Computed values

Task: estimate the r2SCAN+rVV10 result for WS2 (P-6m2, no. 187).
Answer: calculated bandgap energy 1.5 eV
Measurements on WS2 (P-6m2) find an optical gap of 2.0 eV (film, 1 layer, photoluminescence).